TaTiO₄ in Cmmm, #65 was studied in DFT-PBE, where its net magnetization equals 0.1 Bohr magnetons per atom. Within DFT-PBEsol, NaK₅Se₃ in P-62m, #189 (remark: doubtful) is found to have a unit cell dimension c of 4.691 Å. Pd₃P₂S₈ in P-3m1, #164 (+3% [1-100] uniaxial strain, lateral dimensions fixed) was studied in rev-vdW-DF2, where its hole effective mass m_h* harmonically averaged over directions equals 1.340 m_e, its E_strain equals 1.628 meV per atom and its uniaxial stress (tension positive) equals 0.739 GPa. SnGeSi₂O₈ in Cmm2, #35 (biaxial ε_∥ = -3%, (001) plane) was studied in DFT-PBE, where its atomic volume equals 9 A^3/atom. wurtzite CdS in P6₃mc, #186 was studied in DFT-PBEsol (remark: without LO-TO splitting), where its top zone-centre optical mode equals 296 cm⁻¹. Measurements on CdS (F-43m) find a highest zone-centre phonon of 246 cm⁻¹ (film, 4.1 nm, 100 K, in situ resonant Raman). A sheet of PtSnS₃Se was studied in HSE03 (remark: doubtful), where its EA equals 4.8 eV. Within DFT-PBEsol, hcp Co in P63/mmc (+2.4% biaxial strain in the (0001) plane) (remark: doubtful) is found to have a ⟨v_F⟩ of 3.393 10⁵ m/s. AlGaIn₂O₆ in P-6m2, #187 (+0.8% [0001] uniaxial strain) was studied in DFT-PBEsol, where its effective mass of electrons equals 0.23 m_e. Within DFT (LDA), SnCuAg₂ in P3m1, #156 (at 8 gigapascals) is found to have an average DOS within approximately ±0.4 eV of the Fermi level of 0.303 states/eV per atom. Within SevenNet-0 (machine-learned potential), Nb₂SC in Imm2, #44 is found to have a formation enthalpy of -0.6 eV/atom. NiAlCo₂ in P-6m2, #187 was studied in EAM (force field) (remark: doubtful: it relaxed to a cell whose proportions differ from the given one's by over 8%), where its min. optical phonon freq. at Γ (imag. as negative) equals 87.32 cm⁻¹. CaF2-type NiSi₂ (biaxial ε_∥ = +0.75%, (001) plane) was studied in DFT-PBE, where its volumetric mass density equals 4.711 g cm⁻³, its average nearest-neighbor distance equals 2.360 Å, its d_min(Si–first shell) equals 2.360 Å, its distance from silicon to the furthest atom in its first coordination sphere equals 2.360 Å and its strain along the (001) plane normal equals -1.147 %. Experiment gives unstrained NiSi2 (C1 (CaF2 type), Fm-3m) a density of 4.84 g/cm³. rock-salt ZrN in Fm-3m, #225 was studied in optB88-vdW, where its formation enthalpy equals -2.2 eV/atom. Experiment gives ZrN (Fm-3m) a formation enthalpy of -87 kcal/mol (298 K). YZrS2 in R-3m (at 6 GPa) was studied in DFT-PBE, where its ΔV/V equals -4.726 %. Within PBE+D3(BJ), SnCuO₂ in P4mm, #99 (at the lattice parameters of CdSnO₂) is found to have an average nearest-neighbor distance of 2.074 Å and a mean bond length between the Cu site and its 4 nearest neighbours of 2.004 Å. Within SevenNet-0 (machine-learned potential), TiGeO₄ in Cmmm, #65 is found to have an atomic volume of 10 A^3/atom. Within PET-OMat-S (machine-learned potential), pre-perovskite PbTiO3 in I4/m (-1.5% biaxial strain in the (001) plane) is found to have an atomic volume of 15 A^3/atom. Measurements on unstrained PbTiO3 (I4/m) find a volume of 14.65 Å³/atom (293 K, diffraction). HfGeO₄ in Cmmm, #65 (+1.5% [010] uniaxial strain, lateral dimensions fixed) was studied in DFT-PBE, where its average nearest-neighbor distance equals 1.964 Å, its d_min(Ge–first shell) equals 1.919 Å and its distance from germanium to the furthest atom in its first coordination sphere equals 1.985 Å. Within DFT-HSE06, a sheet of InSbSe₂Te is found to have a theoretical E_gap of 1.0 eV. Within DFT-PBE, AlNi₃Fe₃Sb in Amm2, #38 (biaxial ε_∥ = +1.5%, (001) plane) is found to have an average DOS within approximately ±0.2 eV of the Fermi level of 0.830 states/eV per atom, a spin polarisation of the electronic states near the Fermi level of -35.29 % and a largest single-site spin moment (m_max) of 2.070 μB. Within DFT-PBEsol, MoTiSi₄ in F222, #22 (+2% [100] uniaxial strain, lateral dimensions fixed) is found to have an average nearest-neighbor distance of 2.515 Å, a d_min(Ti–first shell) of 2.544 Å and a distance from titanium to the furthest atom in its first coordination sphere of 3.183 Å. BaMnO2S in P4/mmm was studied in CHGNet 0.3.0 (machine-learned potential), where its arithmetic mean of the Voigt and Reuss shear moduli equals 38.56 GPa, its E_Hill equals 101.1 GPa, its second-order elastic constant C11 equals 176.1 GPa, its second-order elastic constant C12 equals 114.3 GPa, its second-order elastic constant C13 equals 36.72 GPa and its second-order elastic constant C33 equals 121.4 GPa. Within MACE-MPA-0 (machine-learned potential), Zn₃CaO₄ in P3m1, #156 (remark: without LO-TO splitting) is found to have a top zone-centre optical mode of 545 cm⁻¹. VTaSc₂O₈ in I-4, #82 (biaxial ε_∥ = -1%, (001) plane) was studied in DFT-r2SCAN, where its hole effective mass m_h* harmonically averaged over directions equals 2.258 m_e, its E_strain equals 2.828 meV per atom and its average of the two in-plane principal stresses (tension taken as positive) equals -4.314 GPa. SnLa₃ in Pm-3m, #221 was studied in DFT-PBEsol, where its unit cell dimension a equals 4.945 Å, its volumetric mass density equals 7.354 g cm⁻³ and its average nearest-neighbor distance equals 3.496 Å. Measurements on it find a = 5.125 Å (diffraction). Within RPBE, ZrW2Mo in P2/m is found to have a bulk modulus of 215 GPa. Within r2SCAN+D3(BJ), Sn₂Zr₂S₇Se in P3m1, #156 is found to have a hole effective mass m_h* harmonically averaged over directions of 0.338 m_e. Within DFT-PBEsol, Sn3Si3C4Ge2 in Cm (+3% biaxial strain in the (001) plane) is found to have an average DOS within approximately ±0.4 eV of the Fermi level of 0.124 states/eV per atom, an E_strain of 17.49 meV per atom and an average of the two in-plane principal stresses (tension taken as positive) of 5.720 GPa. Pt₃Pd₃CoMn in Pmm2, #25 (at the lattice parameters of MnCoPd₃Fe₃) was studied in DFT-PBE, where its average DOS within approximately ±0.2 eV of the Fermi level equals 1.087 states/eV per atom, its spin polarisation of the electronic states near the Fermi level equals -29.52 % and its largest single-site spin moment (m_max) equals 3.706 μB. TiHfN₂ in P-6m2, #187 was studied in PET-OMat-S (machine-learned potential), where its arithmetic mean of the Voigt and Reuss shear moduli equals 127.5 GPa, its E_Hill equals 325.6 GPa, its second-order elastic constant C11 equals 447.0 GPa, its second-order elastic constant C12 equals 146.9 GPa, its second-order elastic constant C13 equals 117.5 GPa and its second-order elastic constant C33 equals 535.9 GPa. WZrFe₂O₈ in Amm2, #38 was studied in DFT-HSE06 (remark: not the ground state), where its theoretical E_gap equals 3.0 eV. Within PW91, MoWZr in Imma, #74 is found to have an average DOS within approximately ±0.2 eV of the Fermi level of 0.517 states/eV per atom.